First-principles data

* orthorhombic LiZrNbAg (Pmm2, No. 25), -1% biaxial strain in the (100) plane: WC D(E) averaged from about 0.2 eV below to about 0.2 eV above EF 0.928 states/eV per atom
* cubic ordered Mg₀.₅Cd₀.₅Ga₂O₄ (F4̄3m, No. 216): MACE-MPA-0 (machine-learned potential) (remark: without LO-TO splitting) top zone-centre optical mode 701 cm^-1
* trigonal ordered Mg₂Ge₀.₅Si₀.₅O₄ (P3m1, No. 156), +0.75% biaxial strain in the (10-10) plane: DFT-PBEsol harmonic mean of the directional hole effective masses 3.617 mₑ, E_strained − E_unstrained 0.823 meV atom⁻¹, mean in-plane normal stress in the tension-positive convention 1.902 GPa
* scheelite-type PbWO₄ (I4₁/a, No. 88), at 6 GPa: DFT (r2SCAN) theoretical Eg^dir 3.453 eV [experiment: PbWO4 (I41/a) at ambient pressure: optical gap 4.3 eV (exciton peak from polarized reflectivity)]
* monoclinic ordered Zr₀.₅Ti₀.₅O₂ (P2₁/m, No. 11): DFT-PBEsol effective mass of electrons 1.24 mₑ
* anti-K2NiF4-type Sr₄Sb₂O: DFT-PBEsol (remark: doubtful) average electronic part of the relative permittivity 9.672, long-wavelength index of refraction (isotropic average) 3.110
* ordered In₀.₇₅Ga₀.₂₅Te, two-dimensional crystal, +4.5% biaxial strain in its plane: DFT-PBE electron affinity 4.64 eV
* cubic CrMn₂Sn (Fm3̄m, No. 225), on the lattice of WMn2Sn: DFT (LDA) (remark: doubtful) net magnetization 0.00 μB per atom
* tetragonal perovskite PbTiO₃, -1.5% biaxial strain in the (100) plane: WC minimum optical phonon frequency ω_min at the Γ point (imaginary modes negative) -76.25 cm^-1
* rhombohedral Sb₂SSeTe (R3m, No. 160), +1.5% biaxial strain in the (0001) plane: revPBE+D3(BJ) theoretical Eg^dir 0.506 eV
* cubic NbIr₃ (Pm3̄m, No. 221): r2SCAN+rVV10 elastic modulus C44 265.3 GPa, Poisson's ratio νH in the Hill approximation 0.236, longitudinal wave speed cL in a polycrystal 5.862 km/s, polycrystalline shear wave velocity 3.445 km/s, Debye temperature (elastic) 462.0 K
* cubic ordered K₀.₅Na₀.₅ZnF₃ (Fm3̄m, No. 225): revPBE+D3(BJ) effective mass of electrons 0.46 mₑ